Q: What does DFT (PBEsol) give for TaGe [Fm-3m]?
A: The electronic density of states near the Fermi level (within about 0.2 eV) is 0.619 states/eV per atom, the mean Fermi speed is 5.925 10⁵ m/s, the isotropic shear modulus μ (Hill approximation) is 65.60 GPa, the Young's modulus (Voigt–Reuss–Hill average) is 173.9 GPa, the C11 is 407.1 GPa and the C12 is 46.14 GPa.

Task: estimate the DFT (r2SCAN) result for AlMn2 [I4/mmm] (remark: doubtful: the reference from which the result counts may be unsound).
Answer: ΔHf 0.00 eV per atom

Q: What does DFT (r2SCAN) give for RhSrO6Br [P312]?
A: The a-axis length is 5.092 Å, the lattice parameter c is 5.393 Å, the density is 5.025 g cm⁻³ and the average distance from each atom to its closest neighbor is 1.954 Å.

Task: estimate the MACE-MPA-0 (machine-learned potential) result for Fe2Ir4GaAl [P4/mmm].
Answer: C44 114.6 GPa, Voigt-Reuss-Hill Poisson ratio ν_VRH 0.394, vL (polycrystal) 4.666 km s⁻¹, S-wave velocity of the polycrystalline material 1.948 km s⁻¹ and Debye characteristic temperature from elastic data 272.4 K

Q: What does DFT (PBEsol) give for AlCa2Ba [Cmcm]?
A: The ΔHf is -0.09 eV per atom.

Task: estimate the hybrid DFT (HSE06) result for Ga2PtPd2 [C2].
Answer: electronic density of states near the Fermi level (within about 0.2 eV) 0.160 states/eV per atom

Q: What does MACE-MPA-0 (machine-learned potential) give for Na2TaBiO6 [R3]?
A: The average volume per atom is 13.0 Å3/atom.

Task: estimate the LDA (VWN)+SOC result for AlGa6Mg [P4/mmm] (10 GPa).
Answer: calculated Eg 0.00 eV

Q: What does DFT (r2SCAN) give for Sn5CdTe6 [C2/m] (+1% uniaxial strain along [010])?
A: The average volume per atom is 31.7 Å3/atom.

Q: What does DFT (r2SCAN) give for RbCs3OI2 [Immm] ((001) in-plane biaxial strain of +2%)?
A: The average volume per atom is 47.1 Å3/atom.

Q: What does vdW-DF give for Al3PAs2 [P-3m1] (remark: doubtful)?
A: The electronic density of states near the Fermi level (within about 0.2 eV) is 0.405 states/eV per atom.

Q: What does DFT (PBEsol) give for SrB2PtO6 [R-3] ((0001) in-plane biaxial strain of -3.6%)?
A: The harmonic mean of the directional hole effective masses is 2.320 mₑ and the mean in-plane normal stress in the tension-positive convention is -8.018 GPa.

Task: estimate the DFT (r2SCAN) result for LuGaB2O6 [R-3] (-1.5% biaxial strain in the (0001) plane).
Answer: calculated Eg 5.64 eV

Q: What does DFT-LDA give for Bi2MgSr2BaO [I4mm]?
A: The calculated Eg is 0.00 eV.

Task: estimate the DFT (r2SCAN) result for AlKO2 [Pbca].
Answer: average volume per atom 14.3 Å3/atom
Experimentally, it has a volume of 14.35 Å³/atom (300 K, diffraction).

Task: estimate the SevenNet-0+D3(BJ) (machine-learned potential) result for Ga2ZnS4 [P-3m1] (4 GPa).
Answer: average volume per atom 18.5 Å3/atom

Q: What does r2SCAN+rVV10 give for cubic PbZrO3 [Pm-3m]?
A: The average volume per atom is 14.3 Å3/atom.
In experiments on PbZrO3 (Pbam), the volume is 14.25 Å³/atom (300 K, diffraction).

Task: estimate the DFT (PBEsol) result for Ni9SbSn2 [P4/mmm].
Answer: calculated Eg 0.00 eV

Task: estimate the PBEsol+SOC result for Ni3MnTe2Se2 [Cmm2].
Answer: electronic density of states near the Fermi level (within about 0.2 eV) 0.570 states/eV per atom

Q: What does DFT (r2SCAN) give for Mn6C2O [P4_2/mnm]?
A: The density is 6.184 g cm⁻³, the average distance from each atom to its closest neighbor is 1.972 Å, the a-axis length is 4.756 Å, the lattice parameter c is 8.777 Å and the average Mn-site bond length (3 nearest neighbors) is 2.001 Å.

Task: estimate the hybrid DFT (HSE06) result for Fe3Si2 [R-3m].
Answer: calculated Eg 0.00 eV

Q: What does DFT (PBEsol) give for IrBi2 [C2/m]?
A: The calculated Eg is 0.00 eV.
Experimentally, IrBi2 (phase not stated) has a band gap of 0 eV (a metal, no gap).

Q: What does hybrid DFT (HSE06) give for Al5GaInP7 [R3m]?
A: The me* is 0.33 mₑ.

Q: What does DFT (r2SCAN) give for Ru2Si3Ge [Pn-3m]?
A: The average volume per atom is 15.4 Å3/atom.